Simulation summary

Q: What does SevenNet-0 (machine-learned potential) give for RuTaSi [Ima2] (+2% equibiaxial strain in (001))?
A: The strain energy is 7.138 meV atom⁻¹ and the average in-plane stress (tensile positive) is 2.850 GPa.

Q: What does PET-OMat-S (machine-learned potential) give for AlGaSb2 [P3m1] (-4.5% equibiaxial strain in (11-20)) (remark: without LO-TO splitting)?
A: The highest Γ-point phonon frequency is 332 cm⁻¹.

Experiment gives Re (P63/mmc) a volume of 14.71 Å³/atom (diffraction).
Q: What does DFT (PBE) give for hcp rhenium [P63/mmc]?
A: The average volume per atom is 14.9 Å³ per atom.

In the lab, Pd2Mn (Pnma) shows an ordered moment of 4 μB (orthorhombic, powder, for Mn, sample with 32 at% Mn, neutron diffraction).
Task: estimate the DFT (PBE) result for Pd2Mn [Pnma].
Answer: near-Fermi-level density of states (DOS, window half-width ≈ 0.4 eV) 0.535 states/eV per atom and max. atomic spin moment ms 3.690 Bohr magnetons